DFT results

Compound  Symmetry  Case  lab value  Theory  Remark  Result
KScSe2  R3m  (11-20) facet, 17.7 Å film  -  HSE12s  -  calculated energy band gap 2.52 eV
Y3AlN  Cmcm  -  -  DFT-PBEsol  -  E_f -0.91 eV per atom
SrNi4Sn2  I4/mcm  -  -  DFT-r2SCAN  -  E_f -0.29 eV per atom
Nb2Mo3  R-3m  (11-20) facet, 9.0 Å film  -  rMS-RPBEl  doubtful: it includes the strain energy of another functional's geometry  surface formation energy 2.72 J/m^2
Ag2CdP2S6  -  neutral P on the Ag site (P_Ag) in a sheet, 33-atom cell  -  DFT-HSE06  doubtful  E_vac − E_CBM 3.80 eV
In3Se2  R-3m  (10-11) facet, 7.0 Å film  -  DFT-PBEsol  -  N(E) within ~0.2 eV of EF 0.457 states/eV per atom
2H-copper aluminum oxide  P6_3/mmc  -  a = 2.858, c = 11.293 Å (diffraction)  DFT-r2SCAN  -  unit-cell parameter a 2.843 Å; unit-cell parameter c 11.31 Å
Na3LiMn2Br4Cl4  Pm  -  -  DFT-PBEsol  -  magnetic moment 0.71 Bohr magnetons per atom